DFT results

Task: estimate the DFT (PBEsol) result for orthorhombic Ga5P2As3 [Imm2, No. 44] (+1% uniaxial strain parallel to [010]).
Answer: theoretical minimum direct energy gap 0.863 eV
Experimentally, unstrained GaAs0.6P0.4 (alloy, F-43m) has a band gap of 1.91 eV (300 K).